Computed values

α-TeO2 in No. 92 by PET-OMat-S (machine-learned potential) => volume 15.8 Å³/atom; vs measured: volume = 14.66 Å³/atom (diffraction)
wurtzite CdTe in No. 186 by PBEsol => volume 34.4 Å³/atom; vs measured: CdTe (F-43m): volume = 34.01 Å³/atom (diffraction)
ordered ThSi0.5Ge0.5 in No. 26 by PBEsol => volume 24.2 Å³/atom
Mg3STe2 in P3m1 by PBEsol => volume 29.4 Å³/atom